Within DD-RSH-CAM with spin-orbit coupling, SrBe4O5 (space group C2) is found to have a calculated band gap of 8.08 eV.

Within PBEsol+DMFT on the frontier bands at 600 K, paramagnetic, vanadium(IV) oxide (VO2) (space group Pca21) (kelvin: 600) is found to have a paramagnet's gap by DMFT on the frontier bands of 0.9 eV, a paramagnet's lasting local moment along one axis by DMFT on the frontier bands of 1 μB and an instantaneous local moment along one axis by DMFT on the frontier bands of 1.01 μB. When VO2 (phase not stated) is measured, the band gap is 0.67 eV (semiconducting state, below transition).

Within r2SCAN, LiScPtSi (space group F-43m) is found to have a calculated band gap of 1.36 eV.

nickel(II) pyrovanadate (Ni2V2O7) (space group P-31m) was studied in r2SCAN+rVV10, where its volume equals 13.3 Å³/atom. In the lab, Ni2V2O7 (P21/c) shows a volume of 11.33 Å³/atom (diffraction).

Within r2SCAN, U2FeOs (space group P213) is found to have an energy of formation of -0.04 eV/atom.

Within PBE, Li2V5F12 (space group P312) is found to have a volume of 11.9 Å³/atom.

ScOF (space group Cmcm) was studied in r2SCAN+D4, where its net moment equals 0.00 μB/atom.

Within r2SCAN+D3, Gd4TeSeS4 (space group P2/m) is found to have a largest atomic moment of 6.96 μB, a magnetisation of 0.00 T and a lead of parallel spins over the best other order of -3 meV per magnetic atom.

Within r2SCAN+U, CsMnF5 (space group Immm) is found to have a density of 4.09 g/cm³ and an energy above competing phases of 73 meV/atom.

Within r2SCAN, NpRh2Si2 (space group I4/mmm) is found to have an energy of formation of -1.04 eV/atom.

Within r2SCAN, Pb4CuO5 (space group P21/m) is found to have a largest atomic moment of 0.53 μB, a magnetisation of 0.00 T and a lead of parallel spins over the best other order of -114.7 meV per magnetic atom.

Within r2SCAN, BaCaPb (space group Pnma) is found to have a volume of 38.9 Å³/atom.

NiPd2Cu (space group P4/nmm) was studied in r2SCAN, where its density equals 10.55 g/cm³ and its cohesive energy equals 4.17 eV/atom.

Within PBEsol+DMFT at 600 K with no U on the anions, paramagnetic, MAX-phase Cr2GaN (kelvin: 600) is found to have a paramagnet's gap by DMFT of 0.0 eV, a mass enhancement by DMFT of 2.7, an electronic heat capacity coefficient γ by DMFT, per formula unit of 31.2 mJ/(mol K²), a paramagnet's largest lasting local moment along one axis by DMFT of 1.4 μB and a largest instantaneous local moment along one axis by DMFT of 2.43 μB.

Ni2SnS2 (space group Pbcn) was studied in r2SCAN, where its energy of formation equals -0.34 eV/atom.

Within PET-OMat, harmonic, on a structure that the potential relaxed and DFT didn't, Cs4Pu3O12 (space group Immm) is found to have a lowest optical phonon at Γ (negative if imaginary) by a learned potential of 37 cm⁻¹, a highest phonon at Γ without the LO shift by a learned potential of 777 cm⁻¹, a lowest phonon among the waves that double the cell (negative if imaginary) by a learned potential of -152 cm⁻¹, a most imaginary phonon (negative, or 0 if there is none) by a learned potential of -152 cm⁻¹ and a top of the phonon spectrum by a learned potential of 805 cm⁻¹.

Within HSE06, Be2ZnAs2 (space group P-3m1) is found to have a calculated band gap of 0.00 eV.

MgMnAl2O6 (space group R3) was studied in r2SCAN, where its largest atomic moment equals 2.49 μB, its magnetisation equals 0.39 T and its lead of parallel spins over the best other order equals 2 meV per magnetic atom.

HfCoB (space group Pnma) was studied in PBE, where its energy of formation equals -0.60 eV/atom.

Li6SrNiO6 (space group R-3m) was studied in PBE, where its volume equals 9.3 Å³/atom.

PbYbF4 (space group I41/amd) was studied in HSE06, where its volume equals 16.1 Å³/atom.

aluminum orthoarsenate (AlAsO4) (space group Pnc2) was studied in r2SCAN, where its energy of formation equals -2.12 eV/atom. Measurements on AlAsO4 (P3121) find a formation enthalpy of -1431.1 kJ/mol (298.15 K).

Sr2PCl (space group R-3m) was studied in r2SCAN, where its density equals 3.34 g/cm³, its energy above competing phases equals -35 meV/atom and its cohesive energy equals 4.02 eV/atom.

Within r2SCAN, SrCaV2O6 (space group Fm-3m) is found to have an energy of formation of -3.01 eV/atom.

Cs4Ag2O (space group I4/mmm) was studied in PBE, where its net moment equals 0.00 μB/atom.

Na2LiAs (space group P63/mmc) was studied in PBE, where its density equals 2.41 g/cm³, its energy above competing phases equals 5 meV/atom and its cohesive energy equals 2.20 eV/atom.

PtIr3S6 (space group Pc) was studied in r2SCAN, where its volume equals 16.1 Å³/atom.

Within r2SCAN, PaHfRh2 (space group Fm-3m) is found to have a volume of 18.9 Å³/atom.

Within r2SCAN, KCa7 (space group Im-3m) is found to have a net moment of 0.00 μB/atom.

CsTlPdF6 (space group F-43m) was studied in HSE06, where its calculated band gap equals 3.53 eV.

Within r2SCAN, Ni6BP2 (space group P-62m) is found to have a density of 7.86 g/cm³, an energy above competing phases of -27 meV/atom, a cohesive energy of 5.01 eV/atom and a states at Fermi level of 0.22 per eV per atom.

Within r2SCAN, SrAl2Si2 (space group I4/mmm) is found to have an energy of formation of -0.29 eV/atom.